Calculated properties

Within r2SCAN, AgBiTe2 (silver bismuth ditelluride) (#166) is found to have a calculated density of 8.01 g/cm^3, an energy relative to competing phases of 26 meV per atom and an E_coh per atom of 2.61 eV per atom. Experimentally, AgBiTe2 (phase not stated) has a density of 8.14 g/cm³ (X-ray density).
Within PBEsol, the chromium aluminium carbide MAX phase (20-23) surface (#194) (NSP calculation) is found to have a surface formation energy of 2.6 J m⁻².
Within r²SCAN+rVV10, for the best-conducting or the mean polarisation, Ti2FeSi2 (#12) (remark: above a zero of ε1 at 0.33 eV that is too damped to count) is found to have a ħω_p of the lowest plasmon (most conductive polarisation or polarisation average) of 19.36 eV.
Within the Bethe-Salpeter equation for an X-ray absorption spectrum (on r²SCAN's bands), WS2 (P63/mmc) is found to have a BSE absorption cross-section at the first S K-edge peak of 0.40 Mb.
Zn2WO4 (#15) was studied in r²SCAN+U, where its calculated density equals 6.71 g/cm^3 and its energy relative to competing phases equals 133 meV per atom.
the CsCuHfSe3 (011) surface (#63) was studied in r2SCAN, where its surface formation energy equals 0.4 J m⁻².
Within an optimally tuned hybrid (PBE-based), Ag2GaBO4 (#82) is found to have a tuned short-range exact-exchange mixing parameter of 40.2 % and a second central moment of the Wannier function used in the tuning procedure of 0.73 Å².
Within r2SCAN, the CuAgZn2 (102) surface (#123) is found to have a vacuum work function of 4.7 eV.
Within r2SCAN, SrMgCoN2 (C2/m) is found to have a shear modulus of elasticity of 34 GPa and a Young's modulus E of 88 GPa.
Tl3VSe4 (#217) was studied in r²SCAN+rVV10, where its E_form equals -0.6 eV per atom.
Within r2SCAN, NiTa8C4S8 (R-3m) is found to have a hyperbolic window width ΔE of 0.75 eV, a chroma √(a*² + b*²) of 8, a perceptual lightness L* of 62.2, a CIELAB a* of -4, a CIE b* of -6 and a minimum plasma energy over polarizations of 1.09 eV.
Within r²SCAN's bands fitted to HSE06's (with spin-orbit coupling), Cs2Sb4S7 (C2/c) is found to have an E_g used (HSE06+SOC) of 2.24 eV.
Within anisotropic Eliashberg theory in r²SCAN, LaZn4 (#63) is found to have an anisotropic Eliashberg T_c (r2SCAN, with any spin-orbit correction) of 1.0 K.
α-manganese monoselenide (#225) was studied in r2SCAN, where its average volume per atom equals 20 Å³/atom. Experiment gives MnSe (Fm-3m) a volume of 20.66 Å³/atom (diffraction).
Within derived from AMSET without the carriers' screening of phonons (r²SCAN's bands fitted to HSE06's, with spin-orbit coupling), and from the phonons' Boltzmann equation (r²SCAN), chalcopyrite zinc germanium diphosphide (#122) is found to have a zT_max (n-type, 300 K, calculated κ_lat) of 0.0229.
Within r²SCAN+rVV10, the CeTe2I2 (001) surface (#12) is found to have a surface formation energy of 0.1 J m⁻².
Within HSE06, ZnCrF6 (#148) (remark: relaxed again to a volume 8% larger than its try's) is found to have a ν of the strongest IR band at the HSE06 level of 575 1/cm, a HSE06 integrated intensity of the strongest infrared band of 1716 km/mol per formula unit, a total IR intensity per unit volume (HSE06) of 32.97 km/mol per Å³, a relative contribution of the most intense peak to the total infrared intensity at the HSE06 level of 50 % and a highest Γ-point phonon frequency without LO–TO splitting (HSE06) of 669 1/cm.
LaGaSe2 (#166) (temperature: 300, bands: hse06, carriers: electrons, doping: 19) was studied in strained cells' stresses (r²SCAN+rVV10), where its longitudinal modulus used as AMSET input equals 68 GPa.
Within r2SCAN, Sr10MnRu4O20 (#87) is found to have an average volume per atom of 14 Å³/atom.
Within r²SCAN+rVV10, Ta2Mo2O11 (#166) is found to have a shear modulus of elasticity of 29 GPa and a Young's modulus E of 73 GPa.
LiYS2 (#166) was studied in HSE06, where its computed E_gap equals 2.9 eV.
TaVB4 (#191) was studied in linear response in LDA, where its maximum Stoner factor equals 0.72.
MnIrBr6 (#148) (temperature: 300) was studied in Boltzmann equation in r²SCAN, where its mean fractional phonon linewidth ⟨Γ/ω⟩ at T = 300 K from r²SCAN equals 3.1 % and its off-diagonal fraction κ_OD/κ_L at 300 K (BTE, r2SCAN) equals 9.00 %.
LuZn3P3 (#194) was studied in r2SCAN, where its calculated density equals 5.81 g/cm^3, its energy relative to competing phases equals -4 meV per atom and its E_coh per atom equals 3.41 eV per atom.